Calculated properties

compound, space group, case, functional, remark, mean atomic volume [A^3/atom], observed
Al2Ge2Se2S3, P3m1, -, LDA, -, 19.2, -
rock-salt NiH, -, -, r²SCAN, -, 6.2, -
Sc3InAl2N6, Cm, +1.5% (001) biaxial strain, SevenNet-l3i5 (machine-learned potential), -, 11.0, -
brownmillerite-type Sr2In2O5, -, uniaxial strain ∥ [001]: -3%, SevenNet-l3i5 (machine-learned potential), -, 16.0, unstrained Sr2In2O5 (Ima2): volume = 15.46 Å³/atom (diffraction)
LuFe3B4O12, R32, -, PBE+U, -, 10.1, -
ZrN, P63/mmc, -1.5% (0001) biaxial strain, PET-MAD-S 1.6 (machine-learned potential), -, 11.7, unstrained ZrN (Fm-3m): volume = 11.99 Å³/atom (diffraction)
AlInGa4As6, Cm, +2.4% (001) biaxial strain, GGA-PBE, -, 26.0, -
CdSnO2, P4mm, -, LDA, -, 15.9, -
HfFeCoNi, P4mm, -, MACE-MPA-0 (machine-learned potential), -, 13.8, -
gamma-Si3N4, -, +1% (001) biaxial strain, GFN1-xTB (tight binding), -, 9.1, "unstrained Si3N4 (P63/m): volume = 10.39 Å³/atom (150 K, diffraction)"
GeSi2P4, P21/m, -, GGA-PBE, -, 23.0, -
LuScTaNbO8, P2, +3% (010) biaxial strain, SevenNet-l3i5+D3(BJ) (machine-learned potential), -, 12.5, -
tetragonal GeS2, I-42d, -0.5% biaxial strain in the (110) plane, PBE+D3(BJ), -, 23.0, unstrained GeS2 (I-42d): volume = 22.88 Å³/atom (diffraction)
Cu2CdSnTe4, I-42m, at 1 GPa, PET-OMAD-S (machine-learned potential), -, 29.0, -
Hg8S7Se, P3m1, -, PET-OMAD-S (machine-learned potential), -, 25.7, -
W5Mo2, Fmmm, uniaxial strain ∥ [010]: +1.2%, GGA-PBEsol, -, 15.7, -
Cu2AuIn, F-43m, pressure: 16 GPa, SevenNet-l3i5 (machine-learned potential), -, 14.4, -
FeB-type YNi, -, -1.6% (001) biaxial strain, GGA-PBEsol, -, 19.1, unstrained YNi (Pnma): volume = 20.34 Å³/atom (diffraction)
delta-Ni2Al3, -, -, GGA-PBE, -, 13.9, -
GaInNSb, P3m1, pressure: 1 GPa, rVV10, -, 20.7, -
LiTe2O6, Fd-3m, -, GGA-PBE, -, 15.9, -
NaCuO, I4/mmm, -, SevenNet-l3i5 (machine-learned potential), -, 15.5, volume = 15.27 Å³/atom (diffraction)
AuBi3, P4/mmm, pressure: 2 GPa, SevenNet-0 (machine-learned potential), -, 31.0, -
Tl2Pb2FeO6, I4/mmm, -, PET-OMat-S (machine-learned potential), doubtful: it relaxed to a cell whose proportions differ from the given one's by over 8%, 15.5, -